Computed values

Cu2SrO3 in No. 65 / DFT-PBEsol / volume: 13 A^3/atom
Ga4In2PSb5 in No. 6 / SevenNet-l3i5 (machine-learned potential) / volume: 30 A^3/atom
PbGaY in No. 189 / SevenNet-0 (machine-learned potential) / volume: 25 A^3/atom
ordered AlS0.5Se0.5 in No. 187 / MACE-MPA-0+D3(BJ) (machine-learned potential) / volume: 23 A^3/atom
AuPt3ZrLu in No. 8 / SevenNet-l3i5 (machine-learned potential) / volume: 19 A^3/atom
pyrite-type SnO2 in Pa-3 / PET-OMAD-S (machine-learned potential) / volume: 11 A^3/atom; vs experiment: SnO2 (P42/mnm): volume 11.92 Å³/atom (diffraction)
NaLiS2 in C2/m / PET-OMat-S (machine-learned potential) / volume: 19 A^3/atom
ordered Sc0.625Al0.375N in No. 35 / PET-MAD-S 1.6+D3(BJ) (machine-learned potential) / volume: 10 A^3/atom
WNb in No. 65 / DFT-PBEsol / volume: 16 A^3/atom
BiNb3 in No. 223 / PW91 / volume: 19 A^3/atom
Bi4Sb4SeSTe10 in P1 / SevenNet-l3i5+D3(BJ) (machine-learned potential) / volume: 31 A^3/atom
BC2N in No. 25 / DFT-PBEsol / volume: 6 A^3/atom
NiSi in Pmmn / DFT-PBEsol / volume: 11 A^3/atom; vs experiment: NiSi (Pnma): volume 12.09 Å³/atom (diffraction)
ordered Nb0.5Ta0.5Mo in No. 225 / DFT-PBE / volume: 17 A^3/atom
TiZrNbN3 in No. 42 / PET-MAD-S 1.6 (machine-learned potential) / volume: 11 A^3/atom
Pb3C2Ge in P3m1 / DFT-PBE / volume: 23 A^3/atom
TiZrNb2O8 in No. 6 / MACE-MPA-0 (machine-learned potential) / volume: 11 A^3/atom
Si2C in Imm2 / DFT-PBE / volume: 13 A^3/atom
Si7C in No. 215 / GFN1-xTB (tight binding) / volume: 19 A^3/atom
Al2ScGaO6 in No. 146 / SevenNet-l3i5 (machine-learned potential) / volume: 10 A^3/atom
HfSSe in No. 156 / DFT (LDA) / volume: 22 A^3/atom
PbSnSr6O2 in No. 225 / MS2 / volume: 28 A^3/atom
NbTaO5 in No. 12 / DFT (r2SCAN) / volume: 14 A^3/atom
Zr2HfCaBa2O9 in No. 38 / SevenNet-l3i5 (machine-learned potential) / volume: 15 A^3/atom
face-centered cubic La / PET-OMat-S (machine-learned potential) / volume: 37 A^3/atom; vs experiment: volume 37.30 Å³/atom (diffraction)
Zn5MgS6 in No. 157 / PET-OMat-S (machine-learned potential) / volume: 21 A^3/atom
HfZrTiSiO8 in I-4m2 / MACE-MPA-0+D3(BJ) (machine-learned potential) / volume: 12 A^3/atom
AgPd2Ti in No. 59 / EAM (force field) / volume: 16 A^3/atom
Al12Mo2WTi in No. 2 / PET-OMat-S (machine-learned potential) / volume: 15 A^3/atom
CoNiGeSi3 in R3m / DFT-PBE / volume: 14 A^3/atom
PdZr3Cu4 in No. 229 / PET-OMat-S (machine-learned potential) / volume: 16 A^3/atom
Ga2TeSe in R3m / PBEsol+D3 / volume: 27 A^3/atom